Formula & Symmetry & Case & Functional & Remark & Result & lab value \\
\hline
Ga7As6Sb & I-4m2 & - & r²SCAN & - & me* 0.04 m0 & - \\
MgCdSi₂P₄ & I4̄, no. 82 & ε_biax = +1.2% in the (001) plane & WC & - & calculated lowest direct band-gap energy E_dir 1.267 eV & - \\
Nb3Rh & Pm-3n & - & r²SCAN & - & volume 17.0 A^3/atom & volume 16.73 Å³/atom (diffraction) \\
Zn₄CdS₂Te₃ & Cm, no. 8 & - & HSE06 & - & volume 26.2 A^3/atom & - \\
BaCa₂Zn & P4/mmm, no. 123 & - & r2SCAN+SOC & - & ΔEf -0.08 eV atom⁻¹ & - \\
Cd2Zn2S3Se & Pm & - & r²SCAN & - & low-frequency dielectric constant 9.1 & - \\
InC3O6H3 & R3m & - & HSE06 & - & calculated band gap 4.33 eV & - \\
BAl6Sb6As & R3m & - & r2SCAN+SOC & doubtful: it includes the strain energy of another functional's geometry & ΔEf -0.14 eV atom⁻¹ & - \\
Pd₅Hg & Cmmm, no. 65 & at the lattice parameters of Pd₅Zn & r²SCAN & without LO-TO splitting & maximum zone-center phonon frequency (no LO-TO splitting) 232 cm⁻¹ & - \\
Li₅Pt & P6̄2m, no. 189 & - & vdW-DF3-opt2 & - & calculated band gap 0.00 eV & - \\
Cu₂ThBr₆ & P3̄1m, no. 162 & - & MACE-MPA-0+D3(BJ) (machine-learned potential) & without LO-TO splitting & maximum zone-center phonon frequency (no LO-TO splitting) 182 cm⁻¹ & - \\
Cu₃Sn & I4/mmm, no. 139 & - & SG4 & - & lowest ω_opt(Γ) (< 0 if imaginary) 108.2 cm⁻¹ & - \\
ZrAgNi₄ & F4̄3m, no. 216 & - & r²SCAN & - & volume 13.0 A^3/atom & - \\
YW2Si2C & P4/mmm & - & SCAN+rVV10 & - & ΔEf -0.35 eV atom⁻¹ & - \\
ScAlPAs & R3m, no. 160 & - & r2SCAN+D3(BJ)-ATM & - & lowest ω_opt(Γ) (< 0 if imaginary) 30.74 cm⁻¹; mean clamped-ion dielectric constant 8.124; directionally averaged long-wavelength refractive index 2.850 & - \\
SrPbF6 & R-3 & on the lattice of BaPbF6 & PBEsol & - & lowest ω_opt(Γ) (< 0 if imaginary) -47.12 cm⁻¹; mean clamped-ion dielectric constant 2.674; directionally averaged long-wavelength refractive index 1.635; optical birefringence (extraordinary minus ordinary) 0.085 & - \\